Calculated properties

With BLYP, we obtain for Ba₂CuO₆Te (C2/m) (remark: it relaxed far from the starting structure) a volume of 16.1 Å³/atom. In experiments on Ba2CuO6Te (I4/m), the volume is 13.50 Å³/atom (diffraction).

With SCAN, we obtain for rock-salt ZrN (Fm-3m) a volume of 12.0 Å³/atom. When it is measured, the volume is 11.99 Å³/atom (diffraction).

Calculations on Au₂Lu (I4/mmm) with LAK yield a volume of 21.0 Å³/atom.

With optB88-vdW, we obtain for CoP₂ (P2₁/c) a volume of 13.3 Å³/atom.